Calculations on ordered Mg0.5Zn0.5S [R3m, no. 160] with PET-MAD-S 1.6 (machine-learned potential) yield a mean atomic volume of 21 Å³/atom.
Measurements on CaMg2Sb2 (P-3m1) find a volume of 28.51 Å³/atom (diffraction). Calculations on CaMg2Sb2 [P-3m1, no. 164] with PET-OMat-S (machine-learned potential) yield a mean atomic volume of 29 Å³/atom.
Calculations on Cu3PSSe3 [Cm] with DFT (r2SCAN) yield a mean atomic volume of 20 Å³/atom.
In experiments on unstrained CdO (Fm-3m), the volume is 12.94 Å³/atom (diffraction). With PET-OMAD-S (machine-learned potential), we obtain for cadmium oxide (CdO) [Fm-3m, no. 225] (-1.5% equibiaxial strain in (110)) a mean atomic volume of 13 Å³/atom.